When ZB InP (at 6 GPa) is calculated with r²SCAN, the mean atomic volume is 23.9 Å^3/atom. In the lab, InP (F-43m) at ambient pressure shows a volume of 25.27 Å³/atom (diffraction).